Simulation summary

Formula; Symmetry; measured; Method; Result
PuCl4; P2/c; -; r2SCAN+rVV10; "depth of the other spin channel's band edge below the valence band maximum 0.54 eV; absolute difference between majority- and minority-spin CBM energies 1.13 eV"
orthorhombic BaRhGa₃; Imma, orthorhombic; -; r2SCAN meta-GGA; "real permittivity ε′ at 633 nm 6.1; imaginary dielectric function ε2(633 nm) 28"
tetragonal Ba₂In₄GaSn₃; P4̄m2, tetragonal; -; r2SCAN meta-GGA; "EFG tensor eigenvalue Vzz for Ba 0.43 ×10²¹ V/m²; Ba quadrupolar asymmetry parameter ηQ 0.26; absolute value of eQV_zz/h at the barium nucleus 2.43 MHz; highest NQR transition frequency for Ba 1.23 MHz; EFG tensor eigenvalue Vzz for Ga -5.70 ×10²¹ V/m²; Ga quadrupolar asymmetry parameter ηQ 0.00"
Y6Ag2S; P21/c; -; r2SCAN meta-GGA; "4d-projected electron count per Y site in the occupied bands 2.0; occupied Y 4d band center relative to the Fermi level -1.45 eV; 4d-projected electron count per Ag site in the occupied bands 9.7; occupied Ag 4d band center relative to the Fermi level -5.34 eV; 3p-projected electron count per S site in the occupied bands 4.6; occupied S 3p band center relative to the Fermi level -5.11 eV"
Bi3AsTe6; R3m; -; r2SCAN+rVV10; "modulus of rigidity 19.3 GPa; modulus of elasticity in tension 47.8 GPa; Poisson ratio (ν) 0.24; density 7.33 g/cm³; bulk modulus −V(∂P/∂V) 27.8 GPa; universal elastic anisotropy (AU) 1.7"
Cs3W2Cl9; P63/mmc; volume = 28.83 Å³/atom (diffraction); r2SCAN+U+rVV10; V/N 29.0 A^3/atom
Bi2Fe2Ga2O9; Pbam; -; r2SCAN+U shifted to the HSE06 gap; "energy at which direct absorption first reaches 1 per micrometre 3.78 eV; calculated absorption onset relative to the band gap 0.62 eV; energy at which direct absorption first reaches 10 per micrometre 4.15 eV; direct absorption coefficient at 589 nm 0.00 per μm; ideal solar cell efficiency for a 0.5 μm thick absorber with direct absorption only 0.5 %"
orthorhombic BaCuTiSe₃; Cmcm, orthorhombic; -; r2SCAN meta-GGA; total magnetic moment per atom 0.17 μB/atom
orthorhombic BaAgScSe₂S; Cmcm, orthorhombic; -; r2SCAN meta-GGA; "EFG tensor eigenvalue Vzz for S -1.33 ×10²¹ V/m²; S quadrupolar asymmetry parameter ηQ 0.62; absolute value of eQV_zz/h at the sulfur nucleus 2.23 MHz; highest NQR transition frequency for S 1.19 MHz"
tetragonal Ba₂Sr₄As₃F₂; I4/mmm, tetragonal; -; r2SCAN+rVV10; "bare plasma frequency ωpl 1.92 eV; Fermi velocity vF (rms) 4.11 ×10⁵ m/s; λ × ρ0 55.8 ×10⁻¹⁶ Ω m²; minimum plasma frequency 0.32 eV; largest intraband plasma frequency 2.34 eV; ρλ product along the best axis 37.6 ×10⁻¹⁶ Ω m²"
La6AsSe5; C2/m; -; r2SCAN+rVV10; "occupied As 4p band center relative to the Fermi level -2.79 eV; 4p-projected electron count per Se site in the occupied bands 4.5; occupied Se 4p band center relative to the Fermi level -4.42 eV"
triclinic H₅As₃O₁₀; P1̄, triclinic; -; HSE06 hybrid DFT; calculated energy gap 5.54 eV
monoclinic GeWO₄; C2/c, monoclinic; -; r2SCAN+U; "minimum W–O interatomic distance 1.78 Å; minimum Ge–O interatomic distance 2.17 Å"
cubic Rb₂MgGeCl₆; Fm3̄m, cubic; -; r2SCAN+rVV10; "average net Bader charge per Rb atom 0.89 e; average net Bader charge per Mg atom 1.74 e; average net Bader charge per Ge atom 1.23 e; average net Bader charge per Cl atom -0.79 e"
C8H10MnN4O6; P21/c; -; r2SCAN+rVV10; mean Mn spin magnetic moment including the spin polarization it induces 5 μB
tetragonal CoMnAlO₄; P4₁22, tetragonal; -; r2SCAN+U; V/N 10.1 A^3/atom